* ScV3As5 (P-62m, #189): revPBE density of states N(E) averaged over approximately E_F ± 0.2 eV 0.798 states/eV per atom, spin polarization near the Fermi level 40.77 %, maximum local spin moment 1.089 Bohr magnetons
* GeSiO4 (C2, #5), under uniaxial strain of -1.2% in the [100] direction: SevenNet-l3i5 (machine-learned potential) average volume per atom 16.2 A^3/atom
* BiSb3S3Te3 (R3m): PBE+D3(BJ) electron effective mass m* 0.19 m_0
* defect chalcopyrite zinc thiogallate (I-4, #82), under uniaxial strain of -1% in the [100] direction: DFT-PBEsol electron effective mass m* 0.22 m_0
* InGaO3 II: LDA (VWN) calculated bandgap 1.47 eV [experiment: InGaO3 (β-Ga2O3 type, C2/m): band gap = 3.3 eV (approximate)]
* MoSiC2 (P3m1, #156), (10-10) plane strained biaxially by +3%: r²SCAN+SOC average volume per atom 12.1 A^3/atom
* cadmium chloride (Pnnm, #58): DFT-PBEsol (remark: without LO-TO splitting) top zone-centre optical mode 275 1/cm
* Mn2NiF6 (P42/mnm): PBE+U average volume per atom 12.9 A^3/atom
* Ge3Ta5C5Sn3 (P3m1), at 8 GPa: LAK density of states N(E) averaged over approximately E_F ± 0.4 eV 0.453 states/eV per atom
* CsKPtCl3Br3 (R3m): DFT (r2SCAN) (remark: without LO-TO splitting) top zone-centre optical mode 315 1/cm
* Co2PtPdSi2 (P-4m2): revPBE density of states N(E) averaged over approximately E_F ± 0.2 eV 0.507 states/eV per atom
* Ga2Al3Sb5 (Cm), -3% biaxial strain in the (001) plane: HSE06@PBE calculated E_g (direct) 1.348 eV
* tin dioxide (P3_221, #154): DFT-PBE elastic modulus C33 43.87 GPa, elastic modulus C44 6.01 GPa, ν (Hill average) 0.368, longitudinal sound speed in the polycrystalline material 2.229 km s⁻¹, transverse acoustic velocity v_T in polycrystalline form 1.020 km s⁻¹, Debye temperature (elastic) 130.7 K [experiment: SnO2 (P42/mnm): Poisson's ratio = 0.29 (single crystal, Voigt-Reuss-Hill average of ultrasonic elastic constants); SnO2 (cassiterite, P42/mnm): transverse speed of sound = 3.4 km/s (mean value for mineral); SnO2 (rutile, P42/mnm): longitudinal speed of sound = 7.02 km/s, Debye temperature = 554.8 K (298 K, from elastic constants, Hill average of measured single-crystal constants)]
* In6PNAs4 (Pmm2): DFT-PBEsol formation energy -0.10 eV per atom
* Pd2Si (P63/mmc): rev-vdW-DF2 average volume per atom 14.2 A^3/atom [experiment: Pd2Si (P-62m): volume = 13.94 Å³/atom (diffraction)]
* W2MoS9 (Cmmm, #65): PET-OMAD-S (machine-learned potential) average volume per atom 27.0 A^3/atom